* ReSn3S2Se6 [P3m1]: r2SCAN-L (remark: doubtful: the average over energy may be far from the value at the Fermi level itself, and can even change the other way) density of states within about 0.4 eV of the Fermi energy 0.302 states/eV per atom
* tetragonal Hf6MnPd4Ti [I4mm], [110], [001] shear strain component = +4.5%: mBEEF (remark: not the ground state; doubtful) density of states within about 0.4 eV of the Fermi energy 0.694 states/eV per atom, spin polarization around the Fermi energy 0.70 %, max. atomic spin moment m_s 3.728 Bohr magnetons
* YBa2Au3O6 [P4/mmm], on the lattice of YBa2Cu3O6: mBEEF (remark: doubtful) density of states within about 0.4 eV of the Fermi energy 0.145 states/eV per atom
* tetragonal CoPd4 [I4/m], FM ordering: WC density of states within about 0.4 eV of the Fermi energy 1.324 states/eV per atom, spin polarization around the Fermi energy -45.11 %, max. atomic spin moment m_s 2.158 Bohr magnetons
* orthorhombic Ag2Ge3HgYb3 [Amm2]: MS-PBEl density of states within about 0.4 eV of the Fermi energy 0.482 states/eV per atom
* tetragonal B2Fe5Si [I4/mcm]: PBEsol density of states within about 0.4 eV of the Fermi energy 0.918 states/eV per atom, spin polarization around the Fermi energy -40.88 %, max. atomic spin moment m_s 1.858 Bohr magnetons
* monoclinic Hf2NbS8Sn [P2/m], [001] axis strained uniaxially by -1%: optB88-vdW density of states within about 0.4 eV of the Fermi energy 0.280 states/eV per atom
* orthorhombic Al5Fe3 [Cmmm]: PBEsol density of states within about 0.4 eV of the Fermi energy 0.625 states/eV per atom, spin polarization around the Fermi energy -18.76 %, max. atomic spin moment m_s 0.701 Bohr magnetons
* orthorhombic GeTa [Cmmm]: PBEsol density of states within about 0.4 eV of the Fermi energy 0.820 states/eV per atom
* cubic BaRhSi [P2_13], under biaxial strain of -1% in the (110) plane: rMS-RPBEl density of states within about 0.4 eV of the Fermi energy 0.683 states/eV per atom
* CuMoSe4 [P1], P1 order with 50% unlike pairs: HSE06 density of states within about 0.4 eV of the Fermi energy 0.377 states/eV per atom
* tetragonal Au2Si2U [I4/mmm]: optB88-vdW density of states within about 0.4 eV of the Fermi energy 1.271 states/eV per atom, max. atomic spin moment m_s 2.377 Bohr magnetons; vs expt.: ordered moment 0.9 μB (for U, give or take 0.1, in an up-up-down pattern of equal moments, at 2 K, by neutron diffraction and magnetisation, on a single crystal)